rigid-ion Morse (force field) predicts that Mg2SnO4 (C2/m) (+1.5% uniaxial strain along [100]) has an average volume per atom of 11.7 Å3/atom.
BEEF-vdW predicts that Rh7Al (Fm-3m) has an average volume per atom of 14.2 Å3/atom.
r2SCAN predicts that IrZrSr2O6 (C2/m) (6 GPa) has an average volume per atom of 12.7 Å3/atom.
SOGGA gives HgCdO2 (P4/nmm) an average volume per atom of 13.5 Å3/atom. In the lab, HgCdO2 (C2/m) shows a volume of 15.04 Å³/atom (diffraction).
r²SCAN+D3(BJ) gives niobium(IV) oxide (NbO2) (P-6m2) an average volume per atom of 12.2 Å3/atom. Measurements on NbO2 (I41/a) find a volume of 11.72 Å³/atom (diffraction).
r2SCAN predicts that InAg2SeS2 (Cc) has an average volume per atom of 24.9 Å3/atom.
PET-OMat-S (machine-learned potential) predicts that RhNi5MnTa (Pmmm) (under uniaxial strain of -0.8% in the [010] direction) has an average volume per atom of 12.2 Å3/atom.
optB88-vdW predicts that La2Sb2O4I3Br (I4mm) has an average volume per atom of 24.7 Å3/atom.
MACE-MPA-0 (machine-learned potential) gives Zr2Hf2C3O (R-3m) (15 GPa) an average volume per atom of 12.0 Å3/atom.
PET-MAD-S 1.6 (machine-learned potential) gives ZrNbO4 (R-3m) (-1% uniaxial strain along [0001]) an average volume per atom of 10.6 Å3/atom.
MACE-MPA-0 (machine-learned potential) gives Nb6Ta (I4/mmm) (+1.6% isotropic strain within the (001) plane) an average volume per atom of 18.5 Å3/atom.
PBEsol gives Al2Ti6O (P-3m1) (3 GPa) an average volume per atom of 14.4 Å3/atom.
MACE-MPA-0 (machine-learned potential) predicts that Co2RhIr3Al4 (Amm2) has an average volume per atom of 13.0 Å3/atom.
PBEsol gives Hg2Mg5S7 (I-4m2) an average volume per atom of 23.3 Å3/atom.
PBEsol predicts that CV2 (P-3m1) (under uniaxial strain of -2.4% in the [0001] direction) has an average volume per atom of 10.4 Å3/atom. As measured, unstrained CV2 (Pbcn) has a volume of 10.99 Å³/atom (diffraction).
PET-OMAD-S (machine-learned potential) predicts that Nb5ZrC4 (P3m1) has an average volume per atom of 13.5 Å3/atom.
rVV10 predicts that rhombohedral dibismuth tritelluride (R-3m) has an average volume per atom of 36.1 Å3/atom. Experimentally, Bi2Te3 (R-3m) has a volume of 33.87 Å³/atom (diffraction).
AM05 gives GaW3C2 (P63/mmc) (4 GPa) an average volume per atom of 12.0 Å3/atom.
HSE06+D3 predicts that NOClF4 (I4cm) (1 GPa) has an average volume per atom of 13.7 Å3/atom.
PET-MAD-S 1.6 (machine-learned potential) gives VNbLu2O8 (C2) (remark: doubtful) an average volume per atom of 11.6 Å3/atom.
PBEsol predicts that SrMgSn2Se4 (Imma) (Imma order with 46% unlike pairs) has an average volume per atom of 26.2 Å3/atom.
MACE-MPA-0 (machine-learned potential) predicts that Ti3Si5C8 (P3m1) (-1% isotropic strain within the (11-20) plane) has an average volume per atom of 11.4 Å3/atom.
AM05 predicts that VTaNb2Ge2 (Immm) has an average volume per atom of 15.9 Å3/atom.
LDA gives B1 argentous fluoride an average volume per atom of 13.8 Å3/atom. Experiment gives AgF (Fm-3m) a volume of 14.89 Å³/atom (diffraction).
BEEF-vdW gives tetragonal palladium monosulfide (under uniaxial strain of -1.2% in the [100] direction) an average volume per atom of 18.0 Å3/atom. As measured, unstrained PdS (P42/m) has a volume of 17.07 Å³/atom (diffraction).
PBEsol predicts that MnMgSe2 (P4/mmm) (10 GPa) (remark: not the ground state) has an average volume per atom of 17.1 Å3/atom.
CHGNet 0.3.0 (machine-learned potential) predicts that CuMnSc2Si4 (Amm2) (+1.2% isotropic strain within the (001) plane) has an average volume per atom of 14.9 Å3/atom.
HSE06 gives NaCl-type gallium monotelluride (under uniaxial strain of +0.75% in the [001] direction) an average volume per atom of 25.1 Å3/atom. As measured, unstrained GaTe (C2/m) has a volume of 29.94 Å³/atom (diffraction).
HSE06 gives La6GeTe3S2 (C2/m) (+1.2% uniaxial strain along [010]) an average volume per atom of 30.5 Å3/atom.
r²SCAN+D3(BJ) gives C12H16CdN2S8 (C2/m) an average volume per atom of 13.6 Å3/atom.
MEAM (force field) predicts that NiCoFeMn (I-4m2) has an average volume per atom of 11.5 Å3/atom.
SG4 gives Ta2HfC (Cmmm) (under uniaxial strain of +2% in the [100] direction) an average volume per atom of 15.9 Å3/atom.